Computed values

| formula | space group | system | method | remark | result | measured |
|---|---|---|---|---|---|---|
| chalcopyrite CuGaSe2 | I-42d | Ta substituting for Ga, 1 in 10 | DFT (r2SCAN) | - | theoretical largest Eg near the Fermi energy 0.253 eV; theoretical energy gap between occupied and unoccupied states 0.108 eV | undoped CuGaSe2 (chalcopyrite, I-42d): band gap = 1.68 eV |
| Sr2MnTe2F2 | P-4m2 | Bi substituting for Mn, 1 in 4 | HSEsol | - | theoretical largest Eg near the Fermi energy 1.362 eV; theoretical energy gap between occupied and unoccupied states 0.000 eV; total magnetic moment per cell 4 μ_B; largest atomic spin magnetic moment 4.559 μ_B | - |
| ZrSe2I2 | - | nanosheet | hybrid DFT (HSE06) | - | theoretical largest Eg near the Fermi energy 2.182 eV; theoretical energy gap between occupied and unoccupied states 2.182 eV | - |
| CdZn7S7Se | Pm, monoclinic | - | DFT (r2SCAN) | - | theoretical largest Eg near the Fermi energy 1.890 eV; theoretical energy gap between occupied and unoccupied states 1.890 eV | - |
| Hf2SnGeO8 | P2/m | - | DFT (r2SCAN) | - | theoretical largest Eg near the Fermi energy 2.652 eV; theoretical energy gap between occupied and unoccupied states 2.652 eV | - |
| AgTaF6 | P42/mcm, tetragonal | zirconium incorporated on the tantalum sublattice (Zr_Ta), on 1 of 4 sublattice sites | HLE16 | - | theoretical largest Eg near the Fermi energy 4.084 eV; theoretical energy gap between occupied and unoccupied states 0.000 eV | - |
| GaAl5P5As | P3m1, trigonal | - | DFT (PBEsol) | - | theoretical largest Eg near the Fermi energy 1.135 eV; theoretical energy gap between occupied and unoccupied states 1.135 eV | - |
| h-LiMnBO3 | - | - | BEEF-vdW | not the ground state | theoretical largest Eg near the Fermi energy 2.018 eV; theoretical energy gap between occupied and unoccupied states 2.018 eV | - |
| RbYTl2Cl6 | R3, rhombohedral | neutral thallium vacancy defect (Vac_Tl) (site 2 of 2), 30-atom host supercell | DFT (PBEsol) | doubtful: the moment doesn't fit the electron count, so bands are partly filled on this k-mesh | theoretical largest Eg near the Fermi energy 4.094 eV; theoretical energy gap between occupied and unoccupied states 0.000 eV | - |
| SeS2 | P1 | In substituting for Se (site 1 of 2), 1 in 12 | HSE03 | - | theoretical largest Eg near the Fermi energy 0.864 eV; theoretical energy gap between occupied and unoccupied states 0.447 eV; largest atomic spin magnetic moment 0.175 μ_B | - |
| Sr3HfGe2O9 | P-3m1, trigonal | - | DFT (PBEsol) | - | theoretical largest Eg near the Fermi energy 2.467 eV; theoretical energy gap between occupied and unoccupied states 2.467 eV | - |
| Ni2InTaO6 | R3, rhombohedral | sulfur incorporated on the oxygen sublattice (S_O) (site 1 of 2), on 1 of 24 sublattice sites | DD-r2SCANH | - | theoretical largest Eg near the Fermi energy 3.769 eV; theoretical energy gap between occupied and unoccupied states 3.769 eV; total magnetic moment per cell 0.000 μ_B; largest atomic spin magnetic moment 1.731 μ_B | - |
| MnHg7S8 | Fmm2, orthorhombic | pair in the close arrangement | hybrid DFT (HSE06) | - | theoretical largest Eg near the Fermi energy 0.517 eV; theoretical energy gap between occupied and unoccupied states 0.517 eV; total magnetic moment per cell 10 μ_B; largest atomic spin magnetic moment 4.447 μ_B | - |
| ilmenite-type NiTiO3 | - | arsenic incorporated on the nickel sublattice (As_Ni), on 1 of 8 sublattice sites | r2SCAN+rVV10 | not the ground state | theoretical largest Eg near the Fermi energy 1.884 eV; theoretical energy gap between occupied and unoccupied states 0.000 eV | - |
| LiMnO2 | Fddd | Mg substituting for Li, 1 in 8 | hybrid DFT (HSE06) | - | theoretical largest Eg near the Fermi energy 2.039 eV; theoretical energy gap between occupied and unoccupied states 2.039 eV; total magnetic moment per cell 1 μ_B; largest atomic spin magnetic moment 4.316 μ_B | - |
| wurtzite-stannite Cu2CdSiSe4 | - | tin incorporated on the selenium sublattice (Sn_Se) (site 2 of 3), on 1 of 16 sublattice sites | r2SCAN+D3(BJ) | - | theoretical largest Eg near the Fermi energy 0.344 eV; theoretical energy gap between occupied and unoccupied states 0.344 eV | - |
| 3R-InSe | - | - | BEEF-vdW | - | theoretical largest Eg near the Fermi energy 0.505 eV; theoretical energy gap between occupied and unoccupied states 0.505 eV | band gap = 1.32 eV (rhombohedral, indirect) |
| B4C | Cm | Ge substituting for C (site 1 of 3), 1 in 12 | hybrid DFT (HSE06) | - | theoretical largest Eg near the Fermi energy 3.754 eV; theoretical energy gap between occupied and unoccupied states 3.754 eV | undoped B4C (R-3m): band gap = 2.09 eV (boron carbide, exact stoichiometry not stated; later revised value) |
| BaCu2O2 | I41/amd | Ag substituting for Cu, 1 in 12 | DD-PBE0 | - | theoretical largest Eg near the Fermi energy 2.813 eV; theoretical energy gap between occupied and unoccupied states 2.813 eV | - |
| Mg5NiO6 | C2/m | - | RS-DDH | - | theoretical largest Eg near the Fermi energy 6.087 eV; theoretical energy gap between occupied and unoccupied states 6.087 eV; largest atomic spin magnetic moment 1.702 μ_B | - |
| Al2O3 | Pbcn, orthorhombic | palladium incorporated on the aluminum sublattice (Pd_Al), on 1 of 16 sublattice sites | HISS | - | theoretical largest Eg near the Fermi energy 3.488 eV; theoretical energy gap between occupied and unoccupied states 3.488 eV; total magnetic moment per cell 1 μ_B; largest atomic spin magnetic moment 0.626 μ_B | undoped Al2O3 (phase not stated): band gap = 8.8 eV (direct) |
| hexagonal CrSi2 | - | cadmium incorporated on the silicon sublattice (Cd_Si), dopant: Cd, 2.08% | hybrid DFT (HSE06) | - | theoretical largest Eg near the Fermi energy 1.109 eV; theoretical energy gap between occupied and unoccupied states 0.000 eV | undoped CrSi2 (P6222): band gap = 0.35 eV |
| β-NiC2O4 | - | platinum incorporated on the nickel sublattice (Pt_Ni), on 1 of 4 sublattice sites | B1WC | not the ground state | theoretical largest Eg near the Fermi energy 1.894 eV; theoretical energy gap between occupied and unoccupied states 1.894 eV; total magnetic moment per cell 6 μ_B; largest atomic spin magnetic moment 1.715 μ_B | - |
| Rb2Sb2SSe3 | P1, triclinic | bromine incorporated on the selenium sublattice (Br_Se) (site 2 of 3), on 1 of 12 sublattice sites | r2SCAN0 | - | theoretical largest Eg near the Fermi energy 2.401 eV; theoretical energy gap between occupied and unoccupied states 2.401 eV; total magnetic moment per cell 1 μ_B; largest atomic spin magnetic moment 0.321 μ_B | - |